DFT results

jarandolite (CaB3O4(OH)3); r2SCAN; volume per atom: 8.7 A^3/atom; vs lab value: volume = 8.75 Å³/atom (diffraction)
Ca2IrSn2 (space group C2/m); r2SCAN (remark: metallic, and in good metals electrons carry most of the heat); B/G: 2.14; P-wave velocity VP: 3.86 km/s; shear wave velocity: 2.07 km/s; average speed of sound: 2.31 km/s; θ_Debye: 234 K; κL,min: 0.52 W/(m·K)
La2Ag5Zn5 (space group Pmmm); r2SCAN; optical reflectivity R at 450 nm: 57 %; optical reflectivity R at 550 nm: 65 %; optical reflectivity R at 633 nm: 68 %; optical reflectivity R at 650 nm: 69 %
BaNiRh2 (space group R3m); r2SCAN; largest on-site spin moment (sphere-integrated): 0.61 μ_B
Pt2IrSe6 (space group C2/m); r2SCAN+rVV10; compression modulus: 55 GPa
Na2LiGaP2 (space group Ibam); r2SCAN; hole mass along the a-axis: 0.55 mₑ; effective mass of holes in the c direction: 0.66 mₑ; hole effective mass along b: 2.4 mₑ
YNi4Ge (space group Cmmm); r2SCAN; L* value: 82; colour parameter a*: 0.00; CIELAB yellow-blue coordinate b*: 7; CIELAB chroma C*: 7
C7H9NOS (space group P21/c); r2SCAN+rVV10; valence-band separation Ev1 − Ev2: 0.00 eV